formula & symmetry & system & method & remark & volume per atom [Å³/atom] & experiment \\
\hline
orthorhombic Ta$_{6}$CP$_{5}$ & Amm2, orthorhombic & - & DFT-PBEsol & - & 17 & - \\
orthorhombic RuBi$_{2}$ & Pnnm, orthorhombic & - & vdW-DF3-opt1 & - & 24 & - \\
Sn3Ge2Si7 & P3m1 & -2% biaxial strain in the (11-20) plane & DFT-r2SCAN & - & 23 & - \\
hexagonal Mo$_{2}$AlN & P6$_{3}$/mmc, hexagonal & biaxial ε$_{∥}$ = -1%, (11$\bar{2}$0) plane & DFT-PBEsol & - & 13 & - \\
AgCuS & Cmcm & -2% biaxial strain in the (001) plane & PBEsol+D3 & doubtful: it relaxed to a cell whose proportions differ from the given one's by over 8% & 16 & unstrained AgCuS (Cmcm): volume = 18.00 Å³/atom (diffraction) \\
orthorhombic HfMnCoPt & Pmmm, orthorhombic & biaxial ε$_{∥}$ = -0.5%, (001) plane & DFT-PBEsol & - & 14 & - \\
Cd4SnS2Se3 & R-3m & - & DFT-PBEsol & - & 22 & - \\
monoclinic Sc$_{5}$SiSeS$_{3}$ & Cm, monoclinic & - & DFT-r2SCAN & - & 19 & - \\